Computed values

- ordered NbS1.25Se0.75 in P3m1, +1% biaxial strain in the (0001) plane: r2SCAN meta-GGA (remark: doubtful) near-Fermi-level density of states (DOS, window half-width ≈ 0.4 eV) 0.681 states/eV per atom
- CdMgW2O8 in P2: SevenNet-l3i5 (machine-learned potential) arithmetic mean of the Voigt and Reuss shear moduli 48.26 GPa, isotropic Young's modulus in the Voigt–Reuss–Hill (VRH) scheme 128.0 GPa, ν_H 0.326, longitudinal sound velocity v_l (polycrystalline) 5.138 km/s, isotropic aggregate V_S 2.612 km/s, θ_D from the mean sound velocity 376.8 K
- Nb4CN3 in Pmm2, at 9 GPa: DFT (PBEsol) near-Fermi-level density of states (DOS, window half-width ≈ 0.2 eV) 0.374 states/eV per atom
- ordered Mg0.5Cd0.5Se in P3m1: DFT (PBEsol) crystallographic density D_x 4.497 g/cm³, mean nearest-neighbour (NN) spacing 2.592 Å, a-axis length 4.265 Å, unit-cell parameter c 6.906 Å, mean distance between the selenium site and the 4 closest atoms 2.605 Å
- AlSi3 in P-6m2: DFT (PBEsol) (remark: doubtful) average Fermi velocity 12.43 10⁵ m/s
- PbTa4C4Sn in P3m1, on the lattice of GeTa4C4Sn: r2SCAN meta-GGA calculated band gap 0.00 eV
- KNaTa2S6 in P4/mmm: r2SCAN+D3(BJ) (remark: doubtful) near-Fermi-level density of states (DOS, window half-width ≈ 0.2 eV) 0.261 states/eV per atom
- cubic strontium zirconium oxide in Pm-3m: SevenNet-0 (machine-learned potential) volume per atom 14.8 Å³ per atom; vs experiment: SrZrO3 (Pnma): volume = 13.79 Å³/atom (diffraction)
- K2OsBr6 in Fm-3m, +2% uniaxial strain along [001], other dimensions held: PET-OMat-S (machine-learned potential) strain energy 0.654 meV atom⁻¹, uniaxial tensile stress (negative in compression) 0.296 GPa
- SiO2 in P6222: PBE+D3 ΔH_f -2.68 eV atom⁻¹; vs experiment: SiO2 (low-quartz, P3121): formation enthalpy = -910.6 kJ/mol (298 K)
- CoPdSi2 in P4/mmm: PET-OMat-S (machine-learned potential) lowest zone-center optical phonon frequency (negative if imaginary) 36.74 cm-1
- FeAl2B6 in R-3m: DFT-LDA total magnetic moment per atom 0.22 μB per atom
- CoSbO4 in I-4m2, -1.6% biaxial strain in the (100) plane: DFT (PBE) (remark: doubtful) largest single-site spin moment (m_max) 0.882 μ_B
- ordered CdS0.5Se0.5 in P4/mmm, -1% biaxial strain in the (001) plane: PET-MAD-S 1.6 (machine-learned potential) strain energy 1.856 meV atom⁻¹, mean in-plane stress σ_∥ (positive = tensile) -1.412 GPa
- ordered WS1.25Se0.75 in P3m1, -2% biaxial strain in the (0001) plane: PBE+D3(BJ) average electron effective mass 0.55 mₑ
- ScGa2In3N6 in Cm: HSE06 hybrid DFT calculated band gap 1.93 eV
- γ-CuBr in F-43m: PBEsol+D3(BJ) calculated min. direct gap 0.483 eV; vs experiment: band gap = 2.98 eV (zincblende)
- NbPtS2Se2 in C2/m: DFT-LDA ΔH_f -0.66 eV atom⁻¹
- Cd3B2Ge3C2 in P-6m2, at 3 GPa: DFT-LDA near-Fermi-level density of states (DOS, window half-width ≈ 0.2 eV) 0.319 states/eV per atom
- VSnS4, isolated sheet, on the lattice of NbSnS4: r2SCAN meta-GGA WF 6.58 eV
- Ni3SeO6 in R3, -0.5% biaxial strain in the (10-10) plane: DFT (PBEsol) (remark: not the ground state) unit-cell parameter c 13.35 Å, crystallographic density D_x 6.120 g/cm³, mean nearest-neighbour (NN) spacing 1.904 Å, shortest Se nearest-neighbour distance 1.840 Å, longest Se–neighbour distance in the first coordination sphere 1.929 Å, strain perpendicular to the (10-10) plane 0.438 %
- D019 Ti3Ga in P63/mmc, +1.5% uniaxial strain along [11-20]: AM05 strain energy 1.098 meV atom⁻¹, uniaxial tensile stress (negative in compression) 1.821 GPa
- CoTa2O6 in P42/mnm, spins alternating (001) planes: PBEsol0 calculated min. direct gap 4.442 eV, largest single-site spin moment (m_max) 2.722 μ_B; vs experiment: CoTa2O6 (P42/mnm): optical gap = 3.22 eV (taking the gap as direct, at an unstated temperature, by diffuse reflectance, on a powder)
- TaVTe2 in R-3m: DFT (PBEsol) volume per atom 19.2 Å³ per atom
- Mg3ZnS4 in Cmmm, at 6 GPa: DFT (PBEsol) volume per atom 15.9 Å³ per atom
- HfCo4Al8 in I4/mmm: DFT (PBE) volume per atom 13.8 Å³ per atom
- FePtPdNi in Pmmm, +2.4% biaxial strain in the (010) plane: DFT (PBE) longest Pt–neighbour distance in the first coordination sphere 2.730 Å, strain perpendicular to the (010) plane -2.757 %
- SnSi7 in R3: DFT (PBEsol) volume per atom 19.2 Å³ per atom
- ordered In0.25Ga0.75Se in P3m1: DFT-LDA average electron effective mass 0.07 mₑ
- Ir2Cu in I4/mcm, -1% biaxial strain in the (001) plane: PET-OMAD-S (machine-learned potential) volume per atom 13.3 Å³ per atom
- Sc2PCl2I, isolated sheet: DFT (PBE) IP 4.67 eV
- Mn2CoNi in Pmmm, -2% biaxial strain in the (001) plane: MEAM (force field) strain energy 7.912 meV atom⁻¹, mean in-plane stress σ_∥ (positive = tensile) -5.534 GPa